compound; space group; system; lab value; theory; remark; result
sphalerite-type CdTe; -; -; formation enthalpy -22.1 kcal/mol, or -0.479 eV/atom (zincblende); PET-MAD-S 1.6 (machine-learned potential); -; heat of formation -0.58 eV per atom
monoclinic HfO2; P21/c; (001) surface, 5.2 Å film; HfO2 (phase not stated): electron affinity 2.5 eV; DFT (PBEsol); -; conduction band minimum below the vacuum level 2.89 eV
TaW3S8; P-6m2, #187; -; -; GFN1-xTB (tight binding); -; "second-order elastic constant C33 85.85 GPa; second-order elastic constant C44 7.43 GPa"
AgCuS(010) surface; Cmcm, #63; 10.1 Å slab; -; r2SCAN meta-GGA; -; surface energy per unit area 0.44 J/m2
MoSeTe; P-6m2, #187; substitutional P impurity at the Se site (PSe), 1-in-8 replacement; -; PBE+D3(BJ); -; "unit-cell edge length a 3.384 Å; lattice parameter c 12.97 Å; ⟨d⟩ from the doped site to its 3 NNs 2.431 Å; change in average atomic volume -1.749 %"
HfTiS4; P2/m, #10; atomically thin sheet, 1 ML; -; PBE+D3(BJ); doubtful; electron effective mass 0.48 m_0
trigonal Te(0001) surface; -; 11.9 Å slab; Te (P3121): work function 4.95 eV; r2SCAN meta-GGA; -; electron work function 5.52 eV
NbSnS2Se2; P3m1; Bi substituting for S (next to 3 Nb), 1 in 8; -; PBE+D3(BJ); -; average DOS within approximately ±0.4 eV of the Fermi level 0.367 states/eV per atom
Ta3Mo3N4; P4mm; O substituting for N (site 4 of 4), 25% O; -; r2SCAN meta-GGA; -; "unit-cell edge length a 3.039 Å; lattice parameter c 12.58 Å; ⟨d⟩ from the doped site to its 6 NNs 2.223 Å; change in average atomic volume 0.353 %"
MgYAg; P-62m, #189; -; volume 23.37 Å³/atom (diffraction); r2SCAN meta-GGA; -; cell volume per atom 23.5 Å³ per atom
HfVSe4; P2/m; -; -; PBE+D3(BJ); -; "unit-cell edge length a 5.923 Å; cell length b 3.537 Å; lattice parameter c 6.144 Å; calculated density 7.036 g/cm3; nearest-neighbor distance averaged over all atoms 2.552 Å; angle between the a and c axes of the conventional cell 90.11 °"
PdNiSi2; Pmn2_1, #31; -; -; DFT (PBEsol); -; average DOS within approximately ±0.2 eV of the Fermi level 0.248 states/eV per atom
NaNO2; Imm2; (100) surface, 5.3 Å film; -; DFT (PBEsol); -; "nearest-neighbor distance averaged over all atoms 1.547 Å; distance between the top and bottom atomic planes of the slab 3.576 Å; min. internuclear distance 1.258 Å"
Cd3SSe2(100) surface; Imm2, #44; 8.6 Å slab; -; r2SCAN meta-GGA; -; E_vac − E_VBM 6.08 eV
theta-CuGa2; P4/mmm; neutral Cu vacancy, 24-atom cell; -; DFT (PBEsol); -; "mean outward relaxation of the nearest neighbours around the defect -0.060 Å; largest displacement of a host atom 0.115 Å"
tetragonal SiS2; I-42d; (110) surface, 9.5 Å film; -; DFT (PBEsol); -; E_vac − E_VBM 6.71 eV